CePdAs (P63/mmc): calculated and measured properties

### Lattice constant a
| source | value | notes |
|---|---|---|
| PBEsol | 4.3 Å | calculated |
| measured | 4.376 Å | - |

### Lattice constant c
| source | value | notes |
|---|---|---|
| PBEsol | 7.688 Å | calculated |
| measured | 7.812 Å | - |